r2SCAN meta-GGA predicts that intermetallic NbV2In (Fm-3m) has a mean atomic volume of 17 Å³ per atom.
r²SCAN+rVV10 predicts that intermetallic Ti2Ni3Bi3 (Imm2) has a magnetic moment of 0.0 μB/atom.
r2SCAN meta-GGA gives intermetallic TaMnAl (111) (Cmcm) a surface formation energy of 2.4 J/m².
Experimentally, La2NiMnO6 (P21/c) has a Curie temperature of 288 K (roughly, by SQUID magnetometry, on a single crystal). r²SCAN+U fit to orders, Monte Carlo gives the lanthanum nickel manganese oxide La2NiMnO6 (P2_1/c) a T_C from J_ij fitted to energies of spin configurations of 271 K.
r²SCAN+rVV10 predicts that PdIn2SiSe6 (P-1) has a magnetic moment of 0.0 μB/atom.
Experiment gives BAsO4 (tetragonal, I-4) a density of 3.64 g/cm³ (298 K). r²SCAN+rVV10 predicts that BAsO4 (Cc) has a volumetric mass density of 3.60 g/cm^3, a ΔE vs. competing phases of 17 meV atom⁻¹ and an E_coh of 5.31 eV/atom.
r2SCAN meta-GGA predicts that Sr3Nb2CS4 (P2/m) has a ΔE vs. competing phases of 100 meV atom⁻¹, an E_coh of 5.53 eV/atom and a density of states at the Fermi level of 0.14 per eV per atom.
r²SCAN+rVV10 gives Sc5Si2Bi2 (Cmce) an enthalpy of formation of -0.9 eV/atom.
diffusion Monte Carlo on cohesion (with LDA's fixed nodes, against r²SCAN+rVV10) gives 1T-ZrS2 (P-3m1) a diffusion Monte Carlo correction to the cohesive energy of -0.08 eV/atom.
r2SCAN meta-GGA predicts that the copper aluminum boride Cu4AlB (Aem2) (spin-paired calculation) has a mean atomic volume of 12 Å³ per atom.
r²SCAN+rVV10 predicts that Zn2S3 (P-6m2) has an enthalpy of formation of -0.5 eV/atom.
G₀W₀@r²SCAN predicts that LiMg2Si4N7 (P2_1) has a calculated spin-orbit-corrected G0W0 minimum direct gap of 7.16 eV and a calculated E_g,dir − E_g (G0W0+SOC) of 0.53 eV.
DFT (PBEsol) predicts that the strontium cobalt nitride SrCoN (Pbcm) has a volumetric mass density of 5.24 g/cm^3, a ΔE vs. competing phases of 6 meV atom⁻¹ and a density of states at the Fermi level of 0.09 per eV per atom.
r2SCAN meta-GGA predicts that intermetallic Li3Mn8Al5 (Pm-3m) has a volumetric mass density of 4.30 g/cm^3, a ΔE vs. competing phases of 85 meV atom⁻¹, an E_coh of 3.16 eV/atom and a density of states at the Fermi level of 0.51 per eV per atom.
r2SCAN meta-GGA gives the silver ruthenium tantalum oxide AgRuTaO5 (P2/m) a volumetric mass density of 7.54 g/cm^3, a ΔE vs. competing phases of 127 meV atom⁻¹, an E_coh of 5.63 eV/atom and a density of states at the Fermi level of 0.05 per eV per atom.
r2SCAN meta-GGA predicts that the chromium niobium oxide CrNb12O10 (I4mm) has an incompressibility of 224 GPa.
r2SCAN meta-GGA gives Sc2HfSi (P42/n) (remark: the magnetic order is undecided) a highest magnetic moment on any atom of 0.06 μ_B, a saturation magnetic polarisation J_s of 0.04 T, an abs(P(E_F)) of 17 % and an energy of the lowest non-ferromagnetic order relative to the ferromagnetic state of 1 meV per magnetic atom.
r2SCAN meta-GGA gives Sr2N2Se (I41/amd) a highest magnetic moment on any atom of 0.27 μ_B, a saturation magnetic polarisation J_s of 0.00 T and an energy of the lowest non-ferromagnetic order relative to the ferromagnetic state of -111 meV per magnetic atom.
HSE06 hybrid DFT gives GdHBr (R3m) a calculated band-gap energy of 0.0 eV.
optB86b-vdW predicts that Cu8Bi (P-31m) (no spin) has a volumetric mass density of 9.78 g/cm^3 and a density of states at the Fermi level of 0.309 per eV per atom.
r²SCAN+rVV10 predicts that RuPoBr6 (R3) has a volumetric mass density of 5.40 g/cm^3, a ΔE vs. competing phases of 35 meV atom⁻¹ and an E_coh of 2.68 eV/atom.
constrained RPA (on r²SCAN's bands without spin) gives the lithium molybdenum oxide LiMoO3 (R3c) an on-site exchange interaction J of the frontier d bands in the constrained random-phase approximation of 0.29 eV, a ratio of the intersite electron-transfer energy cost to the hopping-induced orbital broadening of 0.71, a U_cRPA/W for the frontier d states of 0.84 and a U_cRPA (frontier d bands) of 2.8 eV.
r²SCAN+rVV10 predicts that AlCrGeSe5 (P-1) has a magnetic moment of 0.0 μB/atom.
r²SCAN+rVV10 predicts that Mg3AgSb3 (P-6m2) has a mean atomic volume of 24 Å³ per atom.
HSE06 hybrid DFT gives the sodium manganese aluminum oxide NaMn3AlO8 (R-3m) an E (HSE06) of 108 GPa, a G_HSE06 of 44 GPa, a HSE06 bulk modulus of 68 GPa and a ratio of Young's modulus to density of 30.2 GPa cm³/g.
r²SCANh predicts that Lu2MgHfO6 (P21/c) has an enthalpy of formation of -3.6 eV/atom.
r2SCAN meta-GGA gives La (P4_2/mnm) (spin-paired calculation) an enthalpy of formation of 0.0 eV/atom.
r²SCAN+rVV10 gives MgZrAs2Se6 (P-1) a volumetric mass density of 5.09 g/cm^3, a ΔE vs. competing phases of 35 meV atom⁻¹ and an E_coh of 3.82 eV/atom.
r²SCAN+rVV10 predicts that the bismuth zirconium tin sulfide Bi2ZrSnS6 (P2_1/m) (spin-paired calculation) has an enthalpy of formation of -0.8 eV/atom.
r2SCAN meta-GGA gives intermetallic YCoNi4 (F-43m) an enthalpy of formation of -0.1 eV/atom.
r2SCAN meta-GGA gives the zirconium osmium aluminum silicide Zr3Os3AlSi2 (P-62m) a volumetric mass density of 10.58 g/cm^3, a ΔE vs. competing phases of -4 meV atom⁻¹, an E_coh of 6.87 eV/atom and a density of states at the Fermi level of 0.29 per eV per atom.
r²SCAN+rVV10 predicts that the yttrium manganese telluride Y2Mn2Te5 (C2/m) has an enthalpy of formation of -1.1 eV/atom.